When CaO$_3$Zn$_2$ (C2, no. 5) is calculated with DFT (PBEsol), the density is 4.541 g/cm^3, the average nearest-neighbour interatomic distance is 2.011 Å, the a-axis lattice constant is 10.53 Å, the b is 4.822 Å, the c-axis length is 6.651 Å and the β angle of the conventional unit cell is 108.6 deg.
Experiment gives HfSi2 (Cmcm) a volume of 16.23 Å³/atom (diffraction). When HfSi$_2$ (hafnium disilicide) (P6$_4$22, no. 181) is calculated with PET-OMat-S (machine-learned potential), the volume is 16.3 A^3/atom.
When a sheet of WMoS4 is calculated with TPSS, the EA is 4.16 eV.
Experiment gives Co2Nb (Fd-3m) a formation enthalpy of -13.7 kcal/mol (298 K). When C36 Co$_2$Nb (P6$_3$/mmc, no. 194) is calculated with DFT (PBEsol), the formation enthalpy is -0.20 eV per atom.
When Li$_2$MgO$_6$Si$_2$ (R$\bar{3}$, no. 148) is calculated with DFT (PBE), the hole conductivity effective mass (directional harmonic mean) is 2.721 m0.
We ran DFT (PBE) on Co$_2$NiP$_2$Rh (P$\bar{6}$2m, no. 189) (15 GPa) and found that its dilatation ΔV/V is -6.258 %.
In the lab, ZnIn2Se4 (I-4) shows a volume of 26.60 Å³/atom (diffraction). When ZnIn$_2$Se$_4$ (zinc indium selenide) (C2, no. 5) is calculated with DFT (PBEsol), the volume is 26.5 A^3/atom.
When ZrSi5Ge6 (P3m1) is calculated with r2SCAN meta-GGA, the density is 4.110 g/cm^3, the average nearest-neighbour interatomic distance is 2.421 Å, the a-axis lattice constant is 3.935 Å, the c-axis length is 20.10 Å and the mean bond length between the Zr site and its 4 nearest neighbours is 2.637 Å.
We ran HSE06 hybrid DFT on AsFMo (R3m, no. 160) and found that its calculated minimum direct band gap is 2.167 eV.
When LuNi$_4$Si$_4$Y (C2/m, no. 12) (under biaxial strain of -0.75% in the (001) plane) is calculated with DFT (PBEsol), the calculated energy band gap is 0.00 eV.
When LaSi$_2$Zn$_3$ (P6/mmm, no. 191) (initial space group P6/mmm) is calculated with DFT (PBE), the volume is 18.5 A^3/atom.
Experimentally, KMnF3 (Pm-3m) has a volume of 14.65 Å³/atom (293 K, diffraction). We ran DFT (PBE) on cubic perovskite potassium manganese fluoride and found that its volume is 15.2 A^3/atom.
Experimentally, Cu2Sb (P4/nmm) has a volume of 16.28 Å³/atom (diffraction). When Cu2Sb (P4/nmm) is calculated with r2SCAN meta-GGA, the volume is 16.1 A^3/atom.
When HCoSe2 (Cmcm) (at 5 GPa) is calculated with r2SCAN meta-GGA, the a-axis lattice constant is 3.500 Å, the b is 15.19 Å, the c-axis length is 4.692 Å, the density is 5.803 g/cm^3, the average nearest-neighbour interatomic distance is 2.027 Å and the minimum first-shell distance around H is 1.720 Å.
When Ge3Sn3N8 (P-6) is calculated with PET-OMat-S (machine-learned potential), the B$_0$ is 94 GPa.
When ordered GeS$_{0.6}$Se$_{1.4}$ (P3m1, no. 156) (cell parameters taken from Sn$_5$S$_3$Se$_7$) is calculated with HSE06 hybrid DFT, the calculated energy band gap is 0.00 eV.